AgAuRu2Se5 (space group Pca21) by PET-MAD, harmonic, on a structure that the potential relaxed and DFT didn't -> lowest Γ-point optical phonon frequency from a machine-learned potential (negative if imaginary) 12 cm⁻¹, ML-potential frequency of the top Gamma-point phonon excluding the LO shift 253 cm⁻¹, lowest phonon frequency at cell-doubling wavevectors from a machine-learning potential (negative if imaginary) 4 cm⁻¹, imaginary soft-mode frequency from an ML potential (most negative value, 0 if none) 0 cm⁻¹, phonon ω_max (MLIP) 257 cm⁻¹, MLIP-predicted mean phonon wavenumber 158 cm⁻¹
Ag4RuO5 (space group P-1) by PET-OMat, harmonic, on a structure that the potential relaxed and DFT didn't -> lowest Γ-point optical phonon frequency from a machine-learned potential (negative if imaginary) 40 cm⁻¹, ML-potential frequency of the top Gamma-point phonon excluding the LO shift 636 cm⁻¹, lowest phonon frequency at cell-doubling wavevectors from a machine-learning potential (negative if imaginary) 21 cm⁻¹, imaginary soft-mode frequency from an ML potential (most negative value, 0 if none) 0 cm⁻¹, phonon ω_max (MLIP) 641 cm⁻¹, MLIP-predicted mean phonon wavenumber 248 cm⁻¹
TeO2 (space group P31m) by a learned potential, harmonic, on a structure that the potential relaxed and DFT didn't -> lowest Γ-point optical phonon frequency from a machine-learned potential (negative if imaginary) 88 cm⁻¹, ML-potential frequency of the top Gamma-point phonon excluding the LO shift 787 cm⁻¹, lowest phonon frequency at cell-doubling wavevectors from a machine-learning potential (negative if imaginary) -83 cm⁻¹, imaginary soft-mode frequency from an ML potential (most negative value, 0 if none) -106 cm⁻¹, phonon ω_max (MLIP) 811 cm⁻¹ [experiment: TeO2 (P43212): highest zone-centre phonon = 786 cm⁻¹ (single crystal, 85 K, Raman scattering)]
Bi2O3 (space group P21/c) by a learned potential, harmonic, on a structure that the potential relaxed and DFT didn't -> lowest Γ-point optical phonon frequency from a machine-learned potential (negative if imaginary) 33 cm⁻¹, ML-potential frequency of the top Gamma-point phonon excluding the LO shift 594 cm⁻¹, lowest phonon frequency at cell-doubling wavevectors from a machine-learning potential (negative if imaginary) 4 cm⁻¹, imaginary soft-mode frequency from an ML potential (most negative value, 0 if none) 0 cm⁻¹, phonon ω_max (MLIP) 631 cm⁻¹, MLIP-predicted mean phonon wavenumber 242 cm⁻¹
Sr2Lu2O5 (space group Pbam) by PET-MAD, harmonic, on a structure that the potential relaxed and DFT didn't -> lowest Γ-point optical phonon frequency from a machine-learned potential (negative if imaginary) 53 cm⁻¹, ML-potential frequency of the top Gamma-point phonon excluding the LO shift 568 cm⁻¹, lowest phonon frequency at cell-doubling wavevectors from a machine-learning potential (negative if imaginary) 30 cm⁻¹, imaginary soft-mode frequency from an ML potential (most negative value, 0 if none) 0 cm⁻¹, phonon ω_max (MLIP) 570 cm⁻¹, MLIP-predicted mean phonon wavenumber 264 cm⁻¹
Hg3BeS4 (space group Pmn21) by PET-MAD, harmonic, on a structure that the potential relaxed and DFT didn't -> lowest Γ-point optical phonon frequency from a machine-learned potential (negative if imaginary) 21 cm⁻¹, ML-potential frequency of the top Gamma-point phonon excluding the LO shift 527 cm⁻¹, lowest phonon frequency at cell-doubling wavevectors from a machine-learning potential (negative if imaginary) 16 cm⁻¹, imaginary soft-mode frequency from an ML potential (most negative value, 0 if none) 0 cm⁻¹, phonon ω_max (MLIP) 544 cm⁻¹, MLIP-predicted mean phonon wavenumber 204 cm⁻¹
Ni2Sb2Te5 (space group Cm) by PET-MAD, harmonic, on a structure that the potential relaxed and DFT didn't -> lowest Γ-point optical phonon frequency from a machine-learned potential (negative if imaginary) 45 cm⁻¹, ML-potential frequency of the top Gamma-point phonon excluding the LO shift 219 cm⁻¹, lowest phonon frequency at cell-doubling wavevectors from a machine-learning potential (negative if imaginary) 22 cm⁻¹, imaginary soft-mode frequency from an ML potential (most negative value, 0 if none) 0 cm⁻¹, phonon ω_max (MLIP) 219 cm⁻¹, MLIP-predicted mean phonon wavenumber 113 cm⁻¹
Mg2NiP2 (space group P3) by PET-MAD, harmonic, on a structure that the potential relaxed and DFT didn't -> lowest Γ-point optical phonon frequency from a machine-learned potential (negative if imaginary) 6 cm⁻¹, ML-potential frequency of the top Gamma-point phonon excluding the LO shift 437 cm⁻¹, lowest phonon frequency at cell-doubling wavevectors from a machine-learning potential (negative if imaginary) -1 cm⁻¹, phonon ω_max (MLIP) 437 cm⁻¹
Na3Os5Pb2 (space group P-3m1) by PET-MAD, harmonic, on a structure that the potential relaxed and DFT didn't -> lowest Γ-point optical phonon frequency from a machine-learned potential (negative if imaginary) 4 cm⁻¹, ML-potential frequency of the top Gamma-point phonon excluding the LO shift 214 cm⁻¹, lowest phonon frequency at cell-doubling wavevectors from a machine-learning potential (negative if imaginary) -12 cm⁻¹, imaginary soft-mode frequency from an ML potential (most negative value, 0 if none) -12 cm⁻¹, phonon ω_max (MLIP) 214 cm⁻¹
Sn3VO5 (space group P21/c) by PET-OMat, harmonic, on a structure that the potential relaxed and DFT didn't -> lowest Γ-point optical phonon frequency from a machine-learned potential (negative if imaginary) 9 cm⁻¹, ML-potential frequency of the top Gamma-point phonon excluding the LO shift 691 cm⁻¹, lowest phonon frequency at cell-doubling wavevectors from a machine-learning potential (negative if imaginary) 2 cm⁻¹, imaginary soft-mode frequency from an ML potential (most negative value, 0 if none) 0 cm⁻¹, phonon ω_max (MLIP) 704 cm⁻¹, MLIP-predicted mean phonon wavenumber 315 cm⁻¹
ZnFeAuSe3 (space group P222) by PET-OMat, harmonic, on a structure that the potential relaxed and DFT didn't -> lowest Γ-point optical phonon frequency from a machine-learned potential (negative if imaginary) -4 cm⁻¹, ML-potential frequency of the top Gamma-point phonon excluding the LO shift 310 cm⁻¹, lowest phonon frequency at cell-doubling wavevectors from a machine-learning potential (negative if imaginary) -4 cm⁻¹, phonon ω_max (MLIP) 310 cm⁻¹
W3Ru3Cd (space group Cm) by PET-MAD, harmonic, on a structure that the potential relaxed and DFT didn't -> lowest Γ-point optical phonon frequency from a machine-learned potential (negative if imaginary) 3 cm⁻¹, ML-potential frequency of the top Gamma-point phonon excluding the LO shift 234 cm⁻¹, lowest phonon frequency at cell-doubling wavevectors from a machine-learning potential (negative if imaginary) -27 cm⁻¹, imaginary soft-mode frequency from an ML potential (most negative value, 0 if none) -27 cm⁻¹, phonon ω_max (MLIP) 253 cm⁻¹
Co3O2(TeO3) (space group P-1) by PET-OMat, harmonic, on a structure that the potential relaxed and DFT didn't -> lowest Γ-point optical phonon frequency from a machine-learned potential (negative if imaginary) 22 cm⁻¹, ML-potential frequency of the top Gamma-point phonon excluding the LO shift 726 cm⁻¹, lowest phonon frequency at cell-doubling wavevectors from a machine-learning potential (negative if imaginary) 12 cm⁻¹, imaginary soft-mode frequency from an ML potential (most negative value, 0 if none) 0 cm⁻¹, phonon ω_max (MLIP) 753 cm⁻¹, MLIP-predicted mean phonon wavenumber 291 cm⁻¹
La3CuO5 (space group P21/m) by PET-MAD, harmonic, on a structure that the potential relaxed and DFT didn't -> lowest Γ-point optical phonon frequency from a machine-learned potential (negative if imaginary) 41 cm⁻¹, ML-potential frequency of the top Gamma-point phonon excluding the LO shift 650 cm⁻¹, lowest phonon frequency at cell-doubling wavevectors from a machine-learning potential (negative if imaginary) 17 cm⁻¹, imaginary soft-mode frequency from an ML potential (most negative value, 0 if none) 0 cm⁻¹, phonon ω_max (MLIP) 680 cm⁻¹, MLIP-predicted mean phonon wavenumber 258 cm⁻¹
Bi2SbSe5 (space group P2/m) by PET-MAD, harmonic, on a structure that the potential relaxed and DFT didn't -> lowest Γ-point optical phonon frequency from a machine-learned potential (negative if imaginary) -26 cm⁻¹, ML-potential frequency of the top Gamma-point phonon excluding the LO shift 275 cm⁻¹, lowest phonon frequency at cell-doubling wavevectors from a machine-learning potential (negative if imaginary) -44 cm⁻¹, imaginary soft-mode frequency from an ML potential (most negative value, 0 if none) -44 cm⁻¹, phonon ω_max (MLIP) 275 cm⁻¹
BaSrTiF6 (space group P21) by PET-OMat, harmonic, on a structure that the potential relaxed and DFT didn't -> lowest Γ-point optical phonon frequency from a machine-learned potential (negative if imaginary) -37 cm⁻¹, ML-potential frequency of the top Gamma-point phonon excluding the LO shift 420 cm⁻¹, lowest phonon frequency at cell-doubling wavevectors from a machine-learning potential (negative if imaginary) -40 cm⁻¹, imaginary soft-mode frequency from an ML potential (most negative value, 0 if none) -40 cm⁻¹, phonon ω_max (MLIP) 420 cm⁻¹
Sc7Si3 (space group I4/mcm) by PET-OMat, harmonic, on a structure that the potential relaxed and DFT didn't -> lowest Γ-point optical phonon frequency from a machine-learned potential (negative if imaginary) -31 cm⁻¹, ML-potential frequency of the top Gamma-point phonon excluding the LO shift 329 cm⁻¹, lowest phonon frequency at cell-doubling wavevectors from a machine-learning potential (negative if imaginary) -37 cm⁻¹, imaginary soft-mode frequency from an ML potential (most negative value, 0 if none) -37 cm⁻¹, phonon ω_max (MLIP) 329 cm⁻¹
La2Sn2O5 (space group P21/m) by PET-MAD, harmonic, on a structure that the potential relaxed and DFT didn't -> lowest Γ-point optical phonon frequency from a machine-learned potential (negative if imaginary) 70 cm⁻¹, ML-potential frequency of the top Gamma-point phonon excluding the LO shift 569 cm⁻¹, lowest phonon frequency at cell-doubling wavevectors from a machine-learning potential (negative if imaginary) 41 cm⁻¹, imaginary soft-mode frequency from an ML potential (most negative value, 0 if none) 0 cm⁻¹, phonon ω_max (MLIP) 613 cm⁻¹, MLIP-predicted mean phonon wavenumber 251 cm⁻¹
Ga3Te2 (space group P-3m1) by PET-MAD, harmonic, on a structure that the potential relaxed and DFT didn't -> lowest Γ-point optical phonon frequency from a machine-learned potential (negative if imaginary) 2 cm⁻¹, ML-potential frequency of the top Gamma-point phonon excluding the LO shift 290 cm⁻¹, lowest phonon frequency at cell-doubling wavevectors from a machine-learning potential (negative if imaginary) 1 cm⁻¹, imaginary soft-mode frequency from an ML potential (most negative value, 0 if none) 0 cm⁻¹, phonon ω_max (MLIP) 290 cm⁻¹, MLIP-predicted mean phonon wavenumber 131 cm⁻¹
Sc2SnSiSe6 (space group P-1) by PET-MAD, harmonic, on a structure that the potential relaxed and DFT didn't -> lowest Γ-point optical phonon frequency from a machine-learned potential (negative if imaginary) 47 cm⁻¹, ML-potential frequency of the top Gamma-point phonon excluding the LO shift 430 cm⁻¹, lowest phonon frequency at cell-doubling wavevectors from a machine-learning potential (negative if imaginary) 24 cm⁻¹, imaginary soft-mode frequency from an ML potential (most negative value, 0 if none) 0 cm⁻¹, phonon ω_max (MLIP) 439 cm⁻¹, MLIP-predicted mean phonon wavenumber 165 cm⁻¹
Mn2Ni3Si3 (space group P21/m) by PET-OMat, harmonic, on a structure that the potential relaxed and DFT didn't -> lowest Γ-point optical phonon frequency from a machine-learned potential (negative if imaginary) 32 cm⁻¹, ML-potential frequency of the top Gamma-point phonon excluding the LO shift 427 cm⁻¹, lowest phonon frequency at cell-doubling wavevectors from a machine-learning potential (negative if imaginary) 15 cm⁻¹, imaginary soft-mode frequency from an ML potential (most negative value, 0 if none) 0 cm⁻¹, phonon ω_max (MLIP) 435 cm⁻¹, MLIP-predicted mean phonon wavenumber 245 cm⁻¹
Ga2RuO6 (space group Pbcn) by PET-OMat, harmonic, on a structure that the potential relaxed and DFT didn't -> lowest Γ-point optical phonon frequency from a machine-learned potential (negative if imaginary) 66 cm⁻¹, ML-potential frequency of the top Gamma-point phonon excluding the LO shift 725 cm⁻¹, lowest phonon frequency at cell-doubling wavevectors from a machine-learning potential (negative if imaginary) 35 cm⁻¹, imaginary soft-mode frequency from an ML potential (most negative value, 0 if none) 0 cm⁻¹, phonon ω_max (MLIP) 725 cm⁻¹, MLIP-predicted mean phonon wavenumber 361 cm⁻¹
CsLi3TiS4 (space group R3m) by a learned potential, harmonic, on a structure that the potential relaxed and DFT didn't -> lowest Γ-point optical phonon frequency from a machine-learned potential (negative if imaginary) 83 cm⁻¹, ML-potential frequency of the top Gamma-point phonon excluding the LO shift 489 cm⁻¹, lowest phonon frequency at cell-doubling wavevectors from a machine-learning potential (negative if imaginary) 21 cm⁻¹, imaginary soft-mode frequency from an ML potential (most negative value, 0 if none) 0 cm⁻¹, phonon ω_max (MLIP) 511 cm⁻¹, MLIP-predicted mean phonon wavenumber 220 cm⁻¹
Sc2Ge5 (space group Pmmn) by PET-MAD, harmonic, on a structure that the potential relaxed and DFT didn't -> lowest Γ-point optical phonon frequency from a machine-learned potential (negative if imaginary) 46 cm⁻¹, ML-potential frequency of the top Gamma-point phonon excluding the LO shift 261 cm⁻¹, lowest phonon frequency at cell-doubling wavevectors from a machine-learning potential (negative if imaginary) 28 cm⁻¹, imaginary soft-mode frequency from an ML potential (most negative value, 0 if none) 0 cm⁻¹, phonon ω_max (MLIP) 273 cm⁻¹, MLIP-predicted mean phonon wavenumber 161 cm⁻¹